First-principles data

According to DFT-PBEsol, Ag3Al5Cu4 in Cmm2 has a volume of 14.9 A^3/atom.
At the Stillinger-Weber (force field) level, SSe8TeZn10 in Cm (-2% biaxial strain in the (001) plane) shows a volume of 22.6 A^3/atom.
At the rev-vdW-DF2 level, cubic PbTiO3 in Pm-3m (at 2.5 GPa) shows a volume of 12.1 A^3/atom. In experiments on PbTiO3 (P4mm) at ambient pressure, the volume is 12.66 Å³/atom (90 K, diffraction).
According to DFT-PBE, AlAs3In3P in Pm (at 3 GPa) has a volume of 25.7 A^3/atom.
At the DFT-r2SCAN level, AlKSTe in Pmm2 shows a volume of 32.2 A^3/atom.
At the DFT-PBE level, Mg16Tb2Mn7 in Amm2 shows a volume of 21.2 A^3/atom.
According to DFT-r2SCAN, Te in Pbam (at 4 GPa) has a volume of 30.4 A^3/atom. Experimentally, Te (P3121) at ambient pressure has a volume of 33.99 Å³/atom (diffraction).
At the PET-OMAD-S (machine-learned potential) level, NbRu3TaTi in Pmm2 shows a volume of 15.0 A^3/atom.